DFT results

orthorhombic TaBiO4; r2SCAN meta-GGA; volume: 13.9 Å³ per atom [expt.: volume 13.72 Å³/atom (diffraction)]